[HSE03] PtNi2Cu3 (Cm), (010) surface, 6.5 Å film (remark: doubtful: it includes the strain energy of another functional's geometry): surface energy = 1.10 J/m2
[SCAN] LaFeAl11 (No. 2), neutral aluminum-site vacancy (VAl) (next to 10 Al), 26 atoms/cell: density of states within about 0.4 eV of the Fermi level = 0.422 states/eV per atom
[r²SCAN+D3(BJ)] SnGeSSe3 (No. 8), atomically thin sheet, 2 ML: mean distance to the nearest neighbour = 2.540 Å, height between the outermost atoms = 9.363 Å, mean spacing of the layers = 6.136 Å
[DFT-PBEsol] BaBi3 (No. 221), antimony replacing bismuth (SbBi), 1 of 24 replaced: substitution energy = 0.07 eV
[DFT-r2SCAN] tetragonal Pt3Al (No. 127), silicon replacing platinum (SiPt) (site 3 of 3), 1 of 24 replaced (remark: doubtful: the cells may differ in a second way, such as a distortion that only some of them made, so their differences needn't come from the stated change): mean distance from the doped site to its 12 nearest neighbours = 2.735 Å
[DFT-HSE06] Ti2ZnGa (No. 123), tin replacing gallium (SnGa), 1 of 8 replaced: density of states within about 0.4 eV of the Fermi level = 0.609 states/eV per atom
[vdW-DF-cx] Ba2LaRh (100) (No. 129), film 12.3 angstroms in thickness: work function = 0.94 eV
[DFT-HSE06] K3NaAu2Sb2 (No. 6), mercury replacing gold (HgAu), 1 of 8 replaced (remark: doubtful): substitution energy = 0.97 eV
[PBE0] Hg3SSeTe (Imm2): theoretical band gap = 0.66 eV
[AM05] Zr2NiPt (No. 26) (remark: doubtful: it includes the strain energy of another functional's geometry): energy of formation = -0.75 eV/atom
[PET-OMat-S (machine-learned potential)] MgTaGe (No. 129) (remark: without LO-TO splitting): top optical phonon = 265 cm-1
[r²SCAN+rVV10] HfMnIr2 (110) (No. 225), film 6.7 angstroms in thickness: surface energy = 2.54 J/m2
[DFT-r2SCAN] CaAu2AgZn2 (No. 164): density of states within about 0.4 eV of the Fermi level = 0.351 states/eV per atom
[DFT-r2SCAN] Sc3RuPt2 (P4/mmm): density of states within about 0.4 eV of the Fermi level = 0.396 states/eV per atom
[DFT-r2SCAN] Mo8Ru (I4/mmm), neutral Mo vacancy (next to 8 Mo), 27-atom cell: mean outward shift of the defect site's first shell of neighbours = 0.005 Å, largest shift of a host atom = 0.024 Å
[DFT-r2SCAN] CoNiB (Fdd2), Al substituting for Co, 1 in 8: density of states within about 0.4 eV of the Fermi level = 0.648 states/eV per atom
[r²SCAN+D3(BJ)] NiNb2S4Se2 (C2/m), sheet, 2 layers: cleavage energy = 0.45 J/m2
[r²SCAN+rVV10] silver iron sulfide (No. 122): theoretical widest gap near the Fermi level = 0.740 eV, theoretical gap between filled and empty levels = 0.740 eV; vs observed: AgFeS2 (I-42d): band gap = 0.88 eV (nanostructure, optical measurements on nanowire ensembles)
[r²SCAN+SOC] Ti2TaAl9 (100) (No. 12), film 20.5 angstroms in thickness: density of states within about 0.2 eV of the Fermi level = 0.435 states/eV per atom
[N12] Hf3TiS4Se4, Y substituting for Hf (site 2 of 3) in a sheet, 1 in 9 (remark: doubtful): work function = 5.90 eV
[DFT-r2SCAN] α-V2O5 (Pmmn), Cu substituting for V, 1 in 8: theoretical widest gap near the Fermi level = 0.438 eV, theoretical gap between filled and empty levels = 0.163 eV; vs observed: undoped V2O5 (Pmmn): band gap = 2.4 eV
[r²SCAN+D3(BJ)-ATM] MgScGa (P-62m): energy of formation = -0.50 eV/atom
[DFT-r2SCAN] Ga13Pb2Al10N25 (P1), far pair (remark: doubtful: the cell isn't fully relaxed): interaction energy of the pair (negative for attraction) = -0.180 eV
[DFT-PBEsol] Sc4Ru3Si (No. 123): density of states within about 0.4 eV of the Fermi level = 0.540 states/eV per atom